{"formula": "Ti8O11", "sg": "P1", "xc": "r2SCAN+U", "magnetic moment [μB per atom]": 0.11}
{"formula": "EuRe2Al4", "sg": "I4/mmm", "xc": "r²SCAN", "formation energy [eV per atom]": -0.34}
{"formula": "PCl3 (phosphorus trichloride)", "sg": "Pnma", "xc": "r2SCAN+D4", "density [g/cm³]": 2.00, "energy above competing phases [meV/atom]": -97}
{"formula": "YbMnB4", "sg": "Cmmm", "xc": "r²SCAN", "shear modulus [GPa]": 195.3, "Young's modulus [GPa]": 434}
{"formula": "Na2Cu2TeO6", "sg": "C2/m", "xc": "r²SCAN", "largest atomic moment [μB]": 0.65, "magnetisation [T]": 0.00, "lead of parallel spins over the best other order [meV per magnetic atom]": -15}
{"formula": "TaVC2", "sg": "R-3m", "xc": "r2SCAN+rVV10", "largest atomic moment [μB]": 0.32, "magnetisation [T]": 0.00, "size of the spin polarisation at Fermi level [%]": 0.0, "lead of parallel spins over the best other order [meV per magnetic atom]": -1}
{"formula": "Ac3Au3Sb4", "sg": "I-43d", "xc": "r2SCAN+rVV10", "formation energy [eV per atom]": -1.07}
{"formula": "Zr5Ge3Si", "sg": "P63/mcm", "xc": "r²SCAN", "magnetic moment [μB per atom]": 0.00}
{"formula": "K7CuF9", "sg": "C2/m", "xc": "r²SCAN", "theoretical least direct gap [eV]": 2.44}
{"formula": "Ba3SrFeO5", "sg": "Cmcm", "xc": "r2SCAN+U", "density [g/cm³]": 5.58, "energy above competing phases [meV/atom]": 73}
{"formula": "UNpOsB6", "sg": "Pbam", "xc": "r²SCAN", "largest atomic moment [μB]": 2.43, "magnetisation [T]": 0.00, "size of the spin polarisation at Fermi level [%]": 0.0, "lead of parallel spins over the best other order [meV per magnetic atom]": -102}
{"formula": "NiPtHg4", "sg": "P4/mmm", "xc": "r²SCAN", "formation energy [eV per atom]": -0.02}
{"formula": "MnScF6", "sg": "C2/m", "xc": "r²SCAN", "remark": "the magnetic order is undecided", "magnetic moment [μB per atom]": 0.50}
{"formula": "Cs2NbOF5", "sg": "I4mm", "xc": "r²SCAN", "electronic permittivity by r2SCAN": 2.24}
{"formula": "In2AlI7", "sg": "P1", "xc": "r2SCAN+rVV10", "density [g/cm³]": 4.38, "energy above competing phases [meV/atom]": 51, "cohesive energy [eV/atom]": 2.53}
{"formula": "RbNa3O2", "sg": "P4/nmm", "xc": "r²SCAN", "density [g/cm³]": 3.27, "energy above competing phases [meV/atom]": 5, "cohesive energy [eV/atom]": 2.89}
{"formula": "BaHgTe2", "sg": "Pmc2_1", "xc": "r2SCAN+rVV10", "magnetic moment [μB per atom]": 0.00}
{"formula": "NaCuPdBr6", "sg": "R3", "xc": "r2SCAN+rVV10", "theoretical band gap [eV]": 0.34}
{"formula": "LiMg3Mn2Te6", "sg": "P1", "xc": "r²SCAN", "formation energy [eV per atom]": -0.81}
{"formula": "Hf3Zr3Te6S4", "sg": "R-3m", "case": "spin-paired calculation", "xc": "r2SCAN+rVV10", "formation energy [eV per atom]": -1.30}
{"formula": "Bi2Mg2Si2O9", "sg": "Pbam", "xc": "r²SCAN", "density [g/cm³]": 5.84, "energy above competing phases [meV/atom]": 37, "cohesive energy [eV/atom]": 5.32}
{"formula": "1T-palladium diselenide", "sg": "P-3m1", "xc": "r²SCAN", "volume [Å³ per atom]": 20.5, "observed": "PdSe2 (Pbca): volume = 21.20 Å³/atom (diffraction)"}
{"formula": "CoScF6", "sg": "P-1", "xc": "r2SCAN+U", "formation energy [eV per atom]": -3.19}
{"formula": "La2Rh3B2", "sg": "Cmcm", "case": "spin-paired calculation", "xc": "r²SCAN", "volume [Å³ per atom]": 17.3}
{"formula": "Na2CdS2", "sg": "P2_1/c", "xc": "r2SCAN+rVV10", "formation energy [eV per atom]": -1.05}
{"formula": "RbNaNiP2", "sg": "Cmcm", "xc": "r²SCAN", "magnetic moment [μB per atom]": 0.00}
{"formula": "Ti5Al3", "sg": "I4/mmm", "case": "(114)-oriented surface", "xc": "r²SCAN", "surface energy [J/m²]": 1.95}
{"formula": "double perovskite cesium sodium lanthanum chloride", "xc": "DD-r2SCANH with spin-orbit coupling", "theoretical band gap [eV]": 8.52}
{"formula": "TmLuS3", "sg": "R3", "xc": "r²SCAN", "formation energy [eV per atom]": -2.35}
{"formula": "Mn2CrTaO6", "sg": "R3", "xc": "r2SCAN+U", "formation energy [eV per atom]": -2.55}
{"formula": "Li2C3Se", "sg": "R32", "xc": "r²SCAN", "formation energy [eV per atom]": -0.66}
{"formula": "KAuBr3", "sg": "C2/m", "xc": "r2SCAN+rVV10", "formation energy [eV per atom]": -0.93}